First-principles data

Q: What does r²SCAN give for LaBiAl2O6 (Imm2)?
A: The volume is 11 Å³/atom.

Q: What does r²SCAN give for InGa3PBi3 (Pmm2)?
A: The volume is 30 Å³/atom.

Q: What does HSE06 give for La4AsTe3 (Cmmm)?
A: The volume is 33 Å³/atom.

Q: What does rigid-ion Morse (force field) give for NiTiO3 (nickel titanium trioxide) (R32) (R32-ordered, unlike-pair fraction 75%)?
A: The volume is 10 Å³/atom.
Experiment gives NiTiO3 (R-3) a volume of 10.08 Å³/atom (diffraction).

Q: What does GGA-PBEsol give for TlGaF6 (R-3)?
A: The volume is 14 Å³/atom.

Q: What does PET-OMat-S (machine-learned potential) give for Eu2H3Cl (P-3m1) ((0001) biaxial strain, ε = +2.4%)?
A: The volume is 17 Å³/atom.

Task: estimate the PET-OMAD-S (machine-learned potential) result for NbVO5 (Cc) (+1% [010] uniaxial strain).
Answer: volume 11 Å³/atom

Task: estimate the PET-OMat-S (machine-learned potential) result for ordered Cs0.5Rb0.5CaAs (P4mm).
Answer: volume 37 Å³/atom

Task: estimate the r²SCAN result for Pb3SnS4 (Pmn2_1).
Answer: volume 27 Å³/atom

Task: estimate the MS-B86bl result for Be3Hg3SeTe5 (P3m1) (+1% [0001] uniaxial strain).
Answer: volume 28 Å³/atom

Task: estimate the LDA result for α-tin(II) oxide (P4/nmm).
Answer: volume 17 Å³/atom
As measured, SnO (P4/nmm) has a volume of 18.13 Å³/atom (296 K, diffraction).

Task: estimate the MACE-MPA-0+D3(BJ) (machine-learned potential) result for B-ditantalum pentoxide.
Answer: volume 12 Å³/atom
When Ta2O5 (Pmmm) is measured, the volume is 12.73 Å³/atom (diffraction).